{"formula": "InGa2P3", "sg": "P3m1", "xc": "DFT-r2SCAN", "theoretical minimum direct band gap [eV]": 1.453}
{"formula": "NbZrO4", "sg": "P-4m2", "xc": "DFT-PBE", "formation energy per atom [eV/atom]": -2.87}
{"formula": "VMoO5 (vanadyl molybdate)", "case": "2D form, uniaxial strain εyy = +2%, y in-plane and ⊥ shortest lattice vector", "xc": "DFT-r2SCAN", "conduction band minimum below the vacuum level [eV]": 5.51}
{"formula": "NaAuC2N2", "sg": "R-3", "xc": "DFT-r2SCAN", "theoretical band gap Eg [eV]": 1.78}
{"formula": "HfSnO4", "sg": "P4/mmm", "xc": "MS2", "remark": "doubtful: it includes the strain energy of another functional's geometry", "formation energy per atom [eV/atom]": -2.65}
{"formula": "ScNbAs2", "sg": "P-6m2", "xc": "SevenNet-0+D3(BJ) (machine-learned potential)", "formation energy per atom [eV/atom]": -0.97}
{"formula": "WCl6 (tungsten hexachloride)", "sg": "Im-3m", "case": "+0.5% (001) biaxial strain", "xc": "r²SCAN+rVV10", "elastic strain energy [meV/atom]": -0.104, "mean in-plane stress σ∥ (positive = tensile) [GPa]": 0.116}
{"formula": "LaYO3 (lanthanum yttrium oxide)", "sg": "P3m1", "case": "ε_biax = +3% in the (0001) plane, all other strains zero", "xc": "DFT-PBEsol", "min. optical phonon freq. at Γ (imag. as negative) [cm^-1]": 110.0, "average ε∞": 4.685, "n_avg (long-wavelength limit, mean over directions)": 2.165, "ne − no": -0.025}
{"formula": "WPt3Te8", "sg": "Imm2", "xc": "rev-vdW-DF2", "density of states within about 0.4 eV of the Fermi energy [states/eV per atom]": 0.613}
{"formula": "ordered AlAs0.25P0.25Sb0.5", "sg": "Pm", "xc": "DFT-PBE", "min. optical phonon freq. at Γ (imag. as negative) [cm^-1]": 60.46}
{"formula": "SiC3", "sg": "P-4m2", "xc": "DFT-PBEsol", "mean atomic volume [Å3/atom]": 8.0}
{"formula": "CuBiAsCl", "sg": "P3m1", "xc": "DFT (LDA)", "remark": "without LO-TO splitting", "highest-frequency Γ mode without LO–TO splitting [cm^-1]": 271}
{"formula": "C15 CaAl2", "sg": "Fd-3m", "xc": "RPBE", "mean atomic volume [Å3/atom]": 22.1, "observed": "volume 21.49 Å³/atom (diffraction)"}
{"formula": "AuAlTe2", "sg": "R-3m", "xc": "DFT-PBE", "formation energy per atom [eV/atom]": -0.15}
{"formula": "AlN (aluminum nitride)", "sg": "Fm-3m", "xc": "PBEsol+D3(BJ)", "remark": "doubtful: it includes the strain energy of another functional's geometry", "formation energy per atom [eV/atom]": -1.46, "observed": "AlN (P63mc): formation enthalpy -318 kJ/mol (298 K, Kubaschewski thermochemical tables)"}
{"formula": "ordered Hf0.5Ti0.5B", "sg": "Pmc2_1", "xc": "r²SCAN+rVV10", "density of states within about 0.2 eV of the Fermi energy [states/eV per atom]": 0.440}
{"formula": "H2Sb2ZrO6", "sg": "P-3m1", "xc": "MACE-MPA-0+D3(BJ) (machine-learned potential)", "remark": "without LO-TO splitting", "highest-frequency Γ mode without LO–TO splitting [cm^-1]": 1958}
{"formula": "PbHg5SeTe5", "sg": "P3m1", "xc": "MACE-MPA-0 (machine-learned potential)", "mean atomic volume [Å3/atom]": 37.9}
{"formula": "Ta2O5 (tantalum pentoxide)", "sg": "Pmmn", "xc": "HSE06@PBE", "theoretical minimum direct band gap [eV]": 4.571, "observed": "Ta2O5 (Amm2): band gap 4.0 eV (powder, diffuse reflectance)"}
{"formula": "Tl2ClBr", "sg": "R-3m", "xc": "PET-OMAD-S (machine-learned potential)", "mean atomic volume [Å3/atom]": 33.4}
{"formula": "CoIr3Ni2Si3", "sg": "P3m1", "xc": "DFT (LDA)", "density of states within about 0.2 eV of the Fermi energy [states/eV per atom]": 0.811, "spin polarisation in the vicinity of the Fermi level [%]": -8.99, "largest single-site spin moment (m_max) [μB]": 0.678}
{"formula": "Zn4HgTe5", "sg": "Imm2", "xc": "DFT (LDA)", "formation energy per atom [eV/atom]": -0.36}
{"formula": "Rb2PbGeO4", "sg": "C2", "xc": "DFT-r2SCAN", "theoretical minimum direct band gap [eV]": 3.082}
{"formula": "CoAuAl3", "sg": "P3m1", "xc": "DFT-PBEsol", "theoretical band gap Eg [eV]": 0.00}